1. CuBS2 [#4], +0.75% [001] uniaxial strain: v2-sregTM (remark: doubtful) electron effective mass 1.02 electron masses
2. PdZnC4N4 [P42/mcm], at 3 GPa: MS2 electron effective mass 1.45 electron masses
3. AuInGeSe4 [I-4]: MS2 electron effective mass 0.11 electron masses
4. MoSrS4 [#141]: hybrid DFT (HSE06) electron effective mass 0.59 electron masses
5. Al4SeS3 [Cm]: DFT (LDA) (remark: doubtful) electron effective mass 0.43 electron masses
6. fluorine (F) [#87], under 8 GPa: vdW-DF-cx electron effective mass 2.04 electron masses
7. wurtzite zinc selenide [#186], -3% [11-20] uniaxial strain: DFT (r2SCAN) electron effective mass 0.13 electron masses; vs experiment: unstrained ZnSe (F-43m): electron mass = 0.13 m_e
8. NOClF4 [I4cm], at 1 GPa: HSE06+D3 electron effective mass 2.37 electron masses
9. LiLa2FeO6 [R-3]: hybrid DFT (HSE06) (remark: not the ground state) electron effective mass 1.59 electron masses
10. yttrium oxytungstate (Y2WO6) [#12]: DFT (PBEsol) (remark: doubtful) electron effective mass 1.43 electron masses
11. double perovskite tricalcium tungstate, -1.2% [100] uniaxial strain: DFT (r2SCAN) electron effective mass 1.18 electron masses
12. C8H4P2 [#14]: TASK (remark: doubtful) electron effective mass 1.56 electron masses
13. Be3Cd2O5 [#119]: DFT (r2SCAN) electron effective mass 0.33 electron masses
14. Li4OBr2 [I4/mmm], +1% biaxial strain in the (110) plane: r²SCAN-L electron effective mass 0.46 electron masses
15. C4Br6 [#12]: PBEsol+D3(BJ) (remark: doubtful) electron effective mass 1.69 electron masses
16. Pb4SSe2Te [#22]: DFT (r2SCAN) (remark: doubtful) electron effective mass 0.17 electron masses
17. C20H10N2 [#2]: r²SCAN+D4 electron effective mass 3.00 electron masses
18. hexagonal cadmium selenide, +2.25% shear, axes [11-20] and [0001]: hybrid DFT (HSE06) electron effective mass 0.11 electron masses; vs experiment: unstrained CdSe (P63mc): electron mass = 0.13 m_e (at Γ)
19. Na2CsPSe4 [#121]: hybrid DFT (HSE06) electron effective mass 0.74 electron masses
20. Mg4SeSTe2 [#40]: DFT (r2SCAN) electron effective mass 0.25 electron masses
21. BiMgKI6 [#149], under 3 GPa: hybrid DFT (HSE06) electron effective mass 0.64 electron masses
22. SnGe7Se4Te4 [#6]: rev-vdW-DF2 (remark: doubtful: the gap is so narrow that the bands may be inverted) electron effective mass 0.20 electron masses
23. Gd2CN2O2 [#164], +1.5% equibiaxial strain in (0001): DFT (PBEsol) (remark: doubtful) electron effective mass 6.46 electron masses
24. BaP3 [#14]: rMS-RPBEl (remark: doubtful) electron effective mass 0.82 electron masses
25. Ag4KRbCs6P4 [#8]: DFT (PBEsol) (remark: doubtful) electron effective mass 0.42 electron masses
26. TiHfYKO6 [#216], under 8 GPa: DFT (r2SCAN) electron effective mass 0.53 electron masses
27. C8H8OS2 [#2], +0.5% equibiaxial strain in (001): DFT (LDA) electron effective mass 4.86 electron masses
28. In2BaO4 [#139], at the lattice parameters of SrIn2O4: TASK electron effective mass 0.35 electron masses
29. AlScLa2O6 [#12]: hybrid DFT (HSE06) electron effective mass 0.71 electron masses
30. selenium trioxide (SeO3) [#63], under 1 GPa: rev-vdW-DF2 electron effective mass 0.59 electron masses
31. Cu3YLa2O6 [#12], (001)-plane biaxial strain: +3%, cell clamped out of plane: DFT (PBEsol) (remark: doubtful) electron effective mass 0.78 electron masses
32. Ga4InPSb4 [#82]: DFT (r2SCAN) electron effective mass 0.03 electron masses